DFT results

| Compound | Symmetry | System | experiment | Method | Remark | Result |
|---|---|---|---|---|---|---|
| Rb2PbMo2O8 | R-3m | - | - | DFT-r2SCAN | - | atomic volume 17.7 Å^3/atom |
| Ba$_2$LuBiO$_6$ | Fm$\bar{3}$m | - | - | DFT-r2SCAN | - | formation enthalpy -2.67 eV atom⁻¹ |
| Li$_5$BiS$_4$ | R3m | - | - | r²SCAN+rVV10 | - | calculated energy band gap 0.00 eV |
| CsPd$_3$TlPb$_4$ | P6/mmm | - | - | DFT-r2SCAN | - | total magnetic moment per atom 0.00 μ_B/atom |
| K$_2$MnCl$_4$ | I2$_1$2$_1$2$_1$ | - | - | r²SCAN+U | - | largest local moment 4.49 μB; volume magnetization μ$_{0M}$ 0.00 T; energetic preference for ferromagnetism over the lowest-lying alternative ordering -16 meV per magnetic atom |
| Sm$_2$Zn$_6$Ge$_3$ | P$\bar{6}$2m | - | volume 18.48 Å³/atom (diffraction) | DFT-PBE | - | atomic volume 18.7 Å^3/atom |
| Rb2CrSiTe4 | I222 | - | - | DFT-r2SCAN | - | atomic volume 35.2 Å^3/atom |
| K2NiO2 | Cmmm | no spin | - | r²SCAN+rVV10 | - | formation enthalpy -1.31 eV atom⁻¹ |
| FeCrO2(OH)2 | Cc | - | - | r²SCAN+U | - | largest local moment 3.92 μB; volume magnetization μ$_{0M}$ 0.00 T; energetic preference for ferromagnetism over the lowest-lying alternative ordering -90 meV per magnetic atom |
| CsAgAlF$_6$ | C2/c | - | - | DFT-r2SCAN | - | maximum altermagnetic spin splitting 0.07 eV; avg. altermagnetic splitting ΔE$_{avg}$ 0.015 eV; energy of the lowest non-altermagnetic order relative to the lowest altermagnetic order 0.0 meV per magnetic atom |
| Br8 Re1 S2 | C2/m | - | - | r²SCAN+rVV10 | - | atomic volume 29.6 Å^3/atom |
| Rb3YV2O8 | P-3m1 | - | - | DFT-r2SCAN | - | calculated density 3.91 g/cm3; energy relative to the most stable decomposition products -32 meV/atom; cohesive energy (E$_{coh}$) 5.54 eV atom⁻¹ |
| PdCl$_2$ | P6/m | - | - | DFT-PBE | - | calculated energy band gap 1.23 eV |
| KAgO | I4/mmm | - | - | r²SCAN+rVV10 | - | B$_0$ 36 GPa |
| TbCuAs$_2$ | P4/nmm | - | volume 18.83 Å³/atom (293 K, diffraction) | DFT-r2SCAN | - | atomic volume 18.7 Å^3/atom |
| K$_2$Na$_8$O$_5$ | I4/mmm | - | - | DFT-PBE | - | calculated energy band gap 1.74 eV |
| WMoOBr$_3$Cl$_4$ | P1 | - | - | r²SCAN+rVV10 | - | atomic volume 29.0 Å^3/atom |
| WBeB | Pnma | - | - | DFT-r2SCAN | - | B$_0$ 273 GPa |
| CsCl-type VFe | - | - | volume 12.32 Å³/atom (diffraction) | DFT-r2SCAN | - | atomic volume 12.6 Å^3/atom |
| Mg$_2$Ni$_4$GeO$_8$ | I4/mmm | - | - | a study of an altermagnet's splitting in HSE06 (with PBEsol's k-mesh correction) | from a coarse k-mesh | HSE06-calculated average altermagnetic (AM) splitting of opposite-spin bands 0.053 eV |
| HT-CuCN | - | - | CuCN (phase not stated): formation enthalpy 95 kJ/mol (298 K) | DFT-r2SCAN | - | formation enthalpy 0.35 eV atom⁻¹ |
| Mg$_3$Rh | C2/m | - | - | DFT-r2SCAN | - | formation enthalpy -0.31 eV atom⁻¹ |
| LiBOF$_2$ | Pna2$_1$ | - | - | DFT-PBE | - | calculated density 2.14 g/cm3; cohesive energy (E$_{coh}$) 5.40 eV atom⁻¹ |
| BaH2B2O5 | Cm | - | BaH2B2O5 (phase not stated): density 3.3 g/cm³ (298 K) | DFT-PBE | - | calculated density 3.55 g/cm3; energy relative to the most stable decomposition products 43 meV/atom; cohesive energy (E$_{coh}$) 5.63 eV atom⁻¹ |
| MgMnSi | P4/nmm | - | - | r²SCAN+rVV10 | - | total magnetic moment per atom 0.00 μ_B/atom |
| La$_2$Au$_3$Al$_5$ | Ibam | - | - | DFT-r2SCAN | - | calculated density 8.03 g/cm3; energy relative to the most stable decomposition products -3 meV/atom; cohesive energy (E$_{coh}$) 4.39 eV atom⁻¹; DOS at E$_F$ 0.44 per eV per atom |
| LuMo$_2$Si$_2$ | I4/mmm | - | - | DFT-PBE | - | formation enthalpy -0.45 eV atom⁻¹ |
| ThU$_3$S$_4$ | Pm$\bar{3}$m | - | - | DFT-r2SCAN | - | atomic volume 22.6 Å^3/atom |
| DyTaO$_4$ | P2/c | - | - | DFT-r2SCAN | - | effective hole mass m$_h$* along the direction of smallest mass 1.29 m_0; m$_h$* along the heaviest direction 4.08 m_0; hole density-of-states effective mass 2.30 m_0; splitting between the top two valence bands at the VBM 0.17 eV; minimum VB1–VB2 splitting over states near the VBM 0.10 eV; absolute VBM offset between spin channels 0.00 eV |
| SrWO$_2$N | Imma | - | - | DFT-PBE | - | total magnetic moment per atom 0.00 μ_B/atom |
| HfNiB$_4$ | Cmmm | - | - | DFT-r2SCAN | - | calculated density 8.91 g/cm3; energy relative to the most stable decomposition products 52 meV/atom; cohesive energy (E$_{coh}$) 6.53 eV atom⁻¹; DOS at E$_F$ 0.30 per eV per atom |
| RbCuCd$_3$S$_4$ | R3m | - | - | DFT-r2SCAN | - | calculated density 4.65 g/cm3; energy relative to the most stable decomposition products 34 meV/atom; cohesive energy (E$_{coh}$) 2.99 eV atom⁻¹ |